Calculated properties

RbCl2F [P4/mmm]
functional: DFT-PBEsol
ΔHf: -1.43 eV per atom

MnPt14Pd [P4/mmm], neutral Pt-site vacancy (V_{Pt}) (site 3 of 5), 32-atom cell
functional: hybrid DFT (HSE06)
density of electronic states g(E) within roughly 0.4 eV on either side of the Fermi level: 0.630 states/eV per atom
spin polarisation near the Fermi level: -37.25 %
net μ_spin per cell: 23.86 Bohr magnetons
maximum site-projected spin moment: 4.379 Bohr magnetons

Ti4MoC5 [R-3m], B substituting for C (site 1 of 3), 1 in 20
functional: DFT (r2SCAN)
unit cell dimension a: 3.061 Å
c: 37.74 Å
average distance from the dopant site to its 6 nearest neighbors: 2.197 Å
relative change in mean atomic volume: 0.579 %

Mg3Cd3Se4Te2 [P3m1], As at the Te position (As_{Te}) (next to 4 Cd), 1 in 8
functional: DD-r2SCANH
calculated E_gap (HOMO-LUMO): 0.000 eV

Ca2MgPAs(110) [Cmc21], 12.2 Å film
functional: r2SCAN+rVV10
surface energy: 1.26 J/m^2

A15 Ti3Ir [Pm-3n]
functional: r2SCAN-L
density of electronic states g(E) within roughly 0.4 eV on either side of the Fermi level: 1.338 states/eV per atom

zinc blende Si0.5Ge0.5 [F-43m], Nb at the Si position (Nb_{Si}), 1 in 27
functional: vdW-DF-cx
net μ_spin per cell: 1 Bohr magnetons
maximum site-projected spin moment: 0.817 Bohr magnetons

ordered In0.875Al0.125N [P3m1]
functional: DFT (r2SCAN)
calculated largest energy gap near the Fermi level: 0.283 eV
calculated E_gap (HOMO-LUMO): 0.283 eV

Pd4Si [Fdd2], Ge substituting for Si, 12.5% Ge
functional: DFT (r2SCAN)
remark: doubtful: the cells may differ in a second way, such as a distortion that only some of them made, so their differences needn't come from the stated change
average distance from the dopant site to its 8 nearest neighbors: 2.519 Å
relative change in mean atomic volume: -2.268 %

InGaAlSb3 [Pm], Cd at the Al position (Cd_{Al}) (site 2 of 2), 1 in 4
functional: DFT (r2SCAN)
substitution energy: 0.68 eV

Sc2AgGa2(010) [C2/m], 8.5 Å film
functional: hybrid DFT (HSE06)
calculated band gap: 0.00 eV

Hf5NbRu6 [Immm], neutral Ru-site vacancy (V_{Ru}) (next to 6 Hf and 2 Nb), 24-atom cell
functional: DFT (LDA)
density of electronic states g(E) within roughly 0.4 eV on either side of the Fermi level: 0.394 states/eV per atom

ordered Cd0.5Hg0.5S0.25Te0.75 [Cm]
functional: DFT (r2SCAN)
unit cell dimension a: 14.99 Å
unit-cell parameter b: 4.537 Å
c: 7.843 Å
density ρ: 6.587 g/cc
average nearest-neighbour interatomic distance: 2.695 Å
∠(a, c) of the conventional cell: 100.3 degrees

HfZr6C2N5 [Imm2], P at the N position (P_{N}) (site 4 of 5), 1 in 10
functional: HSEsol
density of electronic states g(E) within roughly 0.4 eV on either side of the Fermi level: 0.235 states/eV per atom

ordered InP0.5As0.5(100) [Pmn21], 4.2 Å film
functional: HISS
VBM depth below vacuum: 5.91 eV

AuCu2 [I41/amd]
functional: DFT (r2SCAN)
average volume per atom: 13.6 Å³/atom

WO3 [P4/nmm], Ir substituting for W, 1 in 8
functional: PBEsol+SOC
remark: doubtful: the moment doesn't fit the electron count, so bands are partly filled on this k-mesh
net μ_spin per cell: 1.451 Bohr magnetons
maximum site-projected spin moment: 0.536 Bohr magnetons
magnitude of the largest atomic orbital magnetic moment: 0.180 Bohr magnetons

GaNbO4 (gallium orthoniobate) [Pnc2], (010) slab, 7.0 Å film
functional: DFT (r2SCAN)
calculated band gap: 3.50 eV

BaIrGe [P4/nmm], (100) surface, 6.3 Å film
functional: HISS+SOC
density of electronic states g(E) within roughly 0.2 eV on either side of the Fermi level: 0.370 states/eV per atom

CaHfO3 (calcium hafnium oxide) [Cmcm], La at the Ca position (La_{Ca}) (4-fold site), 1 in 8
functional: DFT (r2SCAN)
substitution energy: 1.08 eV

TlI3 (thallous triiodide) [Pnma], (001) slab, 19.1 Å film
functional: HSE12
calculated lowest direct bandgap: 2.991 eV

Ga4Al3N7 [Cm]
functional: hybrid DFT (HSE06)
calculated largest energy gap near the Fermi level: 3.967 eV
calculated E_gap (HOMO-LUMO): 3.967 eV

AlBAs2 [P-4m2], (100) surface, 12.8 Å film
functional: r2SCAN+D3(BJ)-ATM
surface energy: 0.98 J/m^2

FeCoPt2 [Cm], (010) surface, 5.4 Å film
functional: vdW-DF-cx
net magnetic moment μ: 1.42 Bohr magnetons per atom

ordered NbAs0.25P0.75 [Cm]
functional: vdW-DF3-opt1
density of electronic states g(E) within roughly 0.4 eV on either side of the Fermi level: 0.297 states/eV per atom

La4Cu4AsP3 [Imm2]
functional: DFT (r2SCAN)
density ρ: 6.647 g/cc
average nearest-neighbour interatomic distance: 2.597 Å
unit cell dimension a: 4.052 Å
unit-cell parameter b: 17.16 Å
c: 7.026 Å
average distance from P to its 3 nearest neighbors: 2.324 Å

Fr2PtI6, film, in (111) orientation,, about 13 Å thick (on the ordered crystal's own axes), with Rb for the outermost Fr
functional: DFT-PBEsol
calculated band gap: 0.71 eV

CsBiN [C2/m], (110) surface, 9.2 Å film
functional: DFT (LDA)
E_vac − EF: 2.28 eV

FeAgPd5Cu2 [Fmm2]
functional: MACE-MPA-0 (machine-learned potential)
speed of sound (shear waves, polycrystal): 2.217 km s⁻¹
Debye temperature from elastic constants: 303.0 K

delafossite silver gallate [R-3m], Bi at the Ag position (Bi_{Ag}), 1 in 13
functional: HISS
remark: doubtful
calculated largest energy gap near the Fermi level: 1.215 eV
measured: undoped AgGaO2 (3-layer polytype, R-3m): band gap = 2.5 eV (powder, diffuse reflectance)

SrAu2SnSe2S2 [C2]
functional: DFT-PBEsol
directional harmonic mean hole mass ⟨1/mh*⟩⁻¹: 0.557 mₑ

ordered GaP0.25As0.375Sb0.375 [Pm], neutral Ga-site vacancy (V_{Ga}) (site 4 of 8), 32-atom cell, from the pure elements
functional: hybrid DFT (HSE06)
remark: doubtful: it includes the strain energy of another functional's geometry
E_f: 3.44 eV